First-principles data

r2SCAN run on orthorhombic Rh2LiSi [Immm] finished: unit-cell edge length a = 4.061 Å, b lattice parameter = 4.062 Å, lattice parameter c = 5.741 Å, density ρ = 8.445 g/cm³, average nearest-neighbor distance = 2.486 Å, average distance d_avg from Si to the 8 nearest atoms = 2.487 Å
HSE06 run on monoclinic Al6GaSb3As4 [C2/m] finished: DOS within ~0.4 eV of EF = 0.281 states/eV per atom
r2SCAN run on orthorhombic Sn2InPd3 [Cmmm] finished: DOS within ~0.4 eV of EF = 0.318 states/eV per atom, frequency of the highest optical mode at Γ in the computed cell = 230.6 cm⁻¹
SevenNet-0+D3(BJ) (machine-learned potential) run on stannite SnCdAg2S4 finished: atomic volume = 24.3 Å3/atom
PBEsol run on ScGaN2 [P4mm], on the lattice of ScAlN2 finished: computed band gap = 0.24 eV
r2SCAN+rVV10 run on orthorhombic MoWSSe3 [Pmn21] (remark: doubtful) finished: conduction-band effective mass = 0.56 m_e
PET-OMAD-S (machine-learned potential) run on TiGeO4 [I-4m2] finished: atomic volume = 11.0 Å3/atom
PET-OMat-S (machine-learned potential) run on Pt7Ag [Fm-3m] finished: polycrystalline shear modulus in the Voigt-Reuss-Hill approximation = 55.48 GPa, E_Hill = 153.7 GPa, second-order elastic constant C11 = 268.6 GPa, second-order elastic constant C12 = 201.3 GPa, second-order elastic constant C44 = 77.62 GPa, polycrystalline Poisson's ratio ν (Hill average) = 0.386
PBEsol run on Fe4Pd6ZnAg [I4/mmm] finished: E_f = -0.11 eV atom⁻¹
r2SCAN run on monoclinic CdLi2SiSe2STe [Cm] finished: conduction-band effective mass = 0.22 m_e
r2SCAN run on orthorhombic PtPdLa2 [Amm2] finished: DOS within ~0.2 eV of EF = 0.744 states/eV per atom, average electron speed at the Fermi level = 5.139 10⁵ m/s, direction-averaged ωp = 4.952 eV, ρ0λ averaged over transport directions = 11.94 10⁻¹⁶ Ω m²
PET-OMat-S (machine-learned potential) run on trigonal Al2Ga4As5Sb [P3m1] (remark: without LO-TO splitting) finished: highest optical phonon frequency at Γ = 345 cm⁻¹
r2SCAN+SOC run on CsBr3 [P-1] finished: E_f = -1.20 eV atom⁻¹; vs expt.: CsBr3 (Pnma): formation enthalpy = -432.6 kJ/mol (298.15 K, National Bureau of Standards evaluation of measurements)
mBJ run on monoclinic LaAcCs2TeS3 [Pm] finished: computed Eg (direct) = 2.741 eV
HSE06 run on monoclinic Ga2In2As3P [C2] finished: density ρ = 5.219 g/cm³, average nearest-neighbor distance = 2.461 Å, unit-cell edge length a = 12.99 Å, b lattice parameter = 5.851 Å, lattice parameter c = 5.850 Å, interaxial angle β in the conventional cell = 116.6 deg
r2SCAN run on monoclinic HgZnSe2 [Cm], uniaxially strained by +2% along [001] finished: minimum optical phonon frequency ω_min at the Γ point (imaginary modes negative) = 16.63 cm⁻¹
r2SCAN run on tetragonal CuZrMg [P4/nmm] finished: atomic volume = 18.6 Å3/atom
SCAN+rVV10 run on hexagonal ZnSnSe2 [P63mc] finished: conduction-band effective mass = 0.29 m_e
r2SCAN run on IrRuO4 [Cmmm], 1 + 1 superlattice finished: average distance d_avg from Ir to the 6 nearest atoms = 1.978 Å
MACE-MPA-0 (machine-learned potential) run on cubic Y3ZnC [Pm-3m] finished: E_f = -0.29 eV atom⁻¹
r2SCAN+D4 run on tetragonal Ga2AgLiTe4 [I-4], +3.6% [110] uniaxial strain, lateral dimensions fixed finished: strain energy Es = 7.074 meV/atom, tension-positive uniaxial stress = 2.046 GPa
PET-OMat-S (machine-learned potential) run on rhombohedral Zn2AgLa [R-3m] (remark: doubtful: it relaxed to a cell whose proportions differ from the given one's by over 8%) finished: E_f = -0.27 eV atom⁻¹
r2SCAN run on orthorhombic Rb2Cs2Br3I [Cmmm] (remark: doubtful) finished: hole effective mass mh* harmonically averaged over directions = 2.113 m_e
PBEsol run on tetragonal BiCa2NaO [P4/mmm] (remark: doubtful) finished: mean high-frequency relative permittivity = 12.93, directionally averaged lattice thermal conductivity κL at 300 K = 3.636 W/m·K, lattice thermal conductivity perpendicular to the c axis at 300 K = 3.831 W/m·K, c-axis κ_lat at 300 K = 3.247 W/m·K, mean κ_lat of the monoisotopic crystal at T = 300 K = 3.659 W/m·K, n∞ (orientational average) = 3.596
HSE06 run on ZrSb2 [I4/mcm] finished: computed band gap = 0.00 eV
PBEsol run on beta-Sn [I41/amd], +1.5% uniaxial strain along [100], other dimensions held finished: DOS within ~0.2 eV of EF = 0.477 states/eV per atom, average electron speed at the Fermi level = 12.70 10⁵ m/s, strain energy Es = 1.469 meV/atom, tension-positive uniaxial stress = 1.160 GPa
PBEsol run on triclinic Hg2Cd4S4TeSe [P1] (remark: doubtful: it relaxed to a cell whose proportions differ from the given one's by over 8%) finished: bulk modulus B0 = 55 GPa
PBEsol run on tetragonal ScNi2Ge2 [I4/mmm] finished: E_f = -0.64 eV atom⁻¹
HSE06 run on rhombohedral ZnK4Sb2 [R-3m] finished: density ρ = 2.535 g/cm³, average nearest-neighbor distance = 3.118 Å, unit-cell edge length a = 6.040 Å, lattice parameter c = 28.93 Å, avg. 1NN shell distance (K site) = 3.679 Å
LDA run on hexagonal CaHSCl [P63mc] finished: computed band gap = 3.76 eV
PBEsol run on InAl5Sb6 [P3m1] finished: minimum optical phonon frequency ω_min at the Γ point (imaginary modes negative) = 26.85 cm⁻¹
MACE-MPA-0 (machine-learned potential) run on rhombohedral NbCs3Se3Te [R3m] finished: polycrystalline shear modulus in the Voigt-Reuss-Hill approximation = 4.21 GPa, E_Hill = 11.36 GPa, second-order elastic constant C11 = 14.09 GPa, second-order elastic constant C12 = 9.96 GPa, second-order elastic constant C13 = 11.78 GPa, second-order elastic constant C33 = 20.96 GPa